formula & symmetry & functional & result & observed \\
\hline
RbZn4P3 & P4/mmm & r2SCAN, harmonic & r2SCAN-calculated lowest optical vibrational frequency at Γ (minus sign for imaginary modes) 55 1/cm; highest Γ-point phonon frequency without LO-TO splitting (r2SCAN) 320 1/cm; r2SCAN frequency of the softest cell-doubling mode (imaginary shown as negative) 25 1/cm; largest imaginary phonon frequency (r2SCAN, given as negative, 0 if none) 0 1/cm; phonon cutoff frequency from r2SCAN 326 1/cm; average phonon frequency (r2SCAN) 164 1/cm & - \\
NaHgAsO4 & Cmcm & r2SCAN, harmonic & r2SCAN-calculated lowest optical vibrational frequency at Γ (minus sign for imaginary modes) 32 1/cm; highest Γ-point phonon frequency without LO-TO splitting (r2SCAN) 852 1/cm; r2SCAN frequency of the softest cell-doubling mode (imaginary shown as negative) 28 1/cm; largest imaginary phonon frequency (r2SCAN, given as negative, 0 if none) 0 1/cm; phonon cutoff frequency from r2SCAN 885 1/cm; average phonon frequency (r2SCAN) 332 1/cm & - \\
Gd2MgO4 & Pnma & harmonic phonons (r2SCAN, with PBEsol's Born charges) & r2SCAN-calculated lowest optical vibrational frequency at Γ (minus sign for imaginary modes) 49 1/cm; highest Γ-point phonon frequency without LO-TO splitting (r2SCAN) 678 1/cm; r2SCAN frequency of the softest cell-doubling mode (imaginary shown as negative) 33 1/cm; largest imaginary phonon frequency (r2SCAN, given as negative, 0 if none) 0 1/cm; phonon cutoff frequency from r2SCAN 689 1/cm; average phonon frequency (r2SCAN) 303 1/cm & - \\
α-ThSi2-type LaSi2 & - & r2SCAN, harmonic & r2SCAN-calculated lowest optical vibrational frequency at Γ (minus sign for imaginary modes) 106 1/cm; highest Γ-point phonon frequency without LO-TO splitting (r2SCAN) 420 1/cm; r2SCAN frequency of the softest cell-doubling mode (imaginary shown as negative) 63 1/cm; largest imaginary phonon frequency (r2SCAN, given as negative, 0 if none) 0 1/cm; phonon cutoff frequency from r2SCAN 421 1/cm; average phonon frequency (r2SCAN) 203 1/cm & - \\
CuCd2GaTe4 & I-4 & r2SCAN, harmonic & r2SCAN-calculated lowest optical vibrational frequency at Γ (minus sign for imaginary modes) 42 1/cm; highest Γ-point phonon frequency without LO-TO splitting (r2SCAN) 203 1/cm; r2SCAN frequency of the softest cell-doubling mode (imaginary shown as negative) 34 1/cm; largest imaginary phonon frequency (r2SCAN, given as negative, 0 if none) 0 1/cm; phonon cutoff frequency from r2SCAN 213 1/cm; average phonon frequency (r2SCAN) 114 1/cm & - \\
Ba2HfTiO6 & Fm-3m & r2SCAN, harmonic & r2SCAN-calculated lowest optical vibrational frequency at Γ (minus sign for imaginary modes) 123 1/cm; highest Γ-point phonon frequency without LO-TO splitting (r2SCAN) 786 1/cm; r2SCAN frequency of the softest cell-doubling mode (imaginary shown as negative) 90 1/cm; largest imaginary phonon frequency (r2SCAN, given as negative, 0 if none) 0 1/cm; phonon cutoff frequency from r2SCAN 786 1/cm; average phonon frequency (r2SCAN) 296 1/cm & - \\
AlAsO3 & R-3 & r2SCAN+rVV10, harmonic & r2SCAN-calculated lowest optical vibrational frequency at Γ (minus sign for imaginary modes) 192 1/cm; highest Γ-point phonon frequency without LO-TO splitting (r2SCAN) 811 1/cm; r2SCAN frequency of the softest cell-doubling mode (imaginary shown as negative) 26 1/cm; largest imaginary phonon frequency (r2SCAN, given as negative, 0 if none) 0 1/cm; phonon cutoff frequency from r2SCAN 854 1/cm; average phonon frequency (r2SCAN) 438 1/cm & - \\
scheelite-type BaMoO4 & I41/a & r2SCAN, harmonic & r2SCAN-calculated lowest optical vibrational frequency at Γ (minus sign for imaginary modes) 77 1/cm; highest Γ-point phonon frequency without LO-TO splitting (r2SCAN) 908 1/cm; r2SCAN frequency of the softest cell-doubling mode (imaginary shown as negative) 48 1/cm; largest imaginary phonon frequency (r2SCAN, given as negative, 0 if none) 0 1/cm; phonon cutoff frequency from r2SCAN 912 1/cm; average phonon frequency (r2SCAN) 342 1/cm & highest zone-centre phonon = 892 cm⁻¹ (spontaneous Raman) \\
Sr3Ga2O6 & I4/mmm & r2SCAN, harmonic & r2SCAN-calculated lowest optical vibrational frequency at Γ (minus sign for imaginary modes) 86 1/cm; highest Γ-point phonon frequency without LO-TO splitting (r2SCAN) 651 1/cm; r2SCAN frequency of the softest cell-doubling mode (imaginary shown as negative) 52 1/cm; largest imaginary phonon frequency (r2SCAN, given as negative, 0 if none) 0 1/cm; phonon cutoff frequency from r2SCAN 696 1/cm; average phonon frequency (r2SCAN) 290 1/cm & - \\
Ti3TaN4 & Pm-3m & r2SCAN, harmonic & r2SCAN-calculated lowest optical vibrational frequency at Γ (minus sign for imaginary modes) 168 1/cm; highest Γ-point phonon frequency without LO-TO splitting (r2SCAN) 568 1/cm; r2SCAN frequency of the softest cell-doubling mode (imaginary shown as negative) 118 1/cm; largest imaginary phonon frequency (r2SCAN, given as negative, 0 if none) 0 1/cm; phonon cutoff frequency from r2SCAN 651 1/cm; average phonon frequency (r2SCAN) 362 1/cm & - \\
Sr7ZrSi6O21 & R-3 & r2SCAN, harmonic & r2SCAN-calculated lowest optical vibrational frequency at Γ (minus sign for imaginary modes) -51 1/cm; highest Γ-point phonon frequency without LO-TO splitting (r2SCAN) 1058 1/cm; r2SCAN frequency of the softest cell-doubling mode (imaginary shown as negative) -27 1/cm; largest imaginary phonon frequency (r2SCAN, given as negative, 0 if none) -51 1/cm; phonon cutoff frequency from r2SCAN 1070 1/cm & - \\
V2SiC & P63/mmc & r2SCAN, harmonic & r2SCAN-calculated lowest optical vibrational frequency at Γ (minus sign for imaginary modes) 140 1/cm; highest Γ-point phonon frequency without LO-TO splitting (r2SCAN) 681 1/cm; r2SCAN frequency of the softest cell-doubling mode (imaginary shown as negative) 85 1/cm; largest imaginary phonon frequency (r2SCAN, given as negative, 0 if none) 0 1/cm; phonon cutoff frequency from r2SCAN 688 1/cm; average phonon frequency (r2SCAN) 375 1/cm & - \\